Computed values

- Ti2PdAu [Fm-3m], on the lattice of Sc2PdAu: LDA (VWN) net magnetization 0.11 Bohr magnetons per atom
- Fe2Pt3Mn [C2/m]: hybrid DFT (HSE06) (remark: not the ground state) net magnetization 2.03 Bohr magnetons per atom
- CaCrMnP2 [I-4m2, No. 119], +3% biaxial strain parallel to (100), zero out-of-plane strain: DFT (r2SCAN) net magnetization 0.92 Bohr magnetons per atom
- Mn2GaSi [P4/mmm]: optPBE-vdW net magnetization 1.05 Bohr magnetons per atom
- MnHgSe2 [R-3m]: AM05 net magnetization 0.65 Bohr magnetons per atom
- CaFeS2O8 [C2/m, No. 12]: AM05 net magnetization 0.33 Bohr magnetons per atom
- cesium hexafluoroosmate(V) [R-3m, No. 166]: WC net magnetization 0.38 Bohr magnetons per atom
- CoMnO3 [R3, No. 146], fixed CoNbO3 cell: rVV10+U net magnetization 0.60 Bohr magnetons per atom [experiment: unstrained CoMnO3 (ilmenite, R-3): saturation moment per atom = 0.14 μB (approximate, per formula unit)]
- TiCo2Si [Fm-3m, No. 225]: MS2 net magnetization 0.50 Bohr magnetons per atom [experiment: saturation moment per atom = 0.49 μB (L2_1 Heusler, 5 K, SQUID magnetometry)]
- PtNi [R-3m, No. 166], -0.5% equibiaxial strain in (11-20): r²SCAN+rVV10 net magnetization 0.56 Bohr magnetons per atom [experiment: unstrained Ni0.5Pt0.5 (alloy, Fm-3m): saturation moment per atom = 0.22 μB (average moment per atom)]
- MnWF6 [R-3, No. 148]: DFT-PBEsol net magnetization 0.38 Bohr magnetons per atom
- cerium oxytelluride [P-3m1, No. 164]: HISS net magnetization 0.40 Bohr magnetons per atom